## barium yttrium phosphide Ba3Y2P4 [R-3]
r2SCAN meta-GGA results
V/N: 34.1 A^3/atom

## strontium hydride SrH2 [P4/nmm]
r2SCAN meta-GGA results
V/N: 15.2 A^3/atom
experiment: SrH2 (Pnma): volume = 14.93 Å³/atom (293 K, diffraction)

## Sn2VO3(BO3) [P21/c]
r2SCAN+rVV10 results
V/N: 14.1 A^3/atom

## Rb8Ba6Lu6SnTe7O42 [R-3]
r2SCAN meta-GGA results
V/N: 14.2 A^3/atom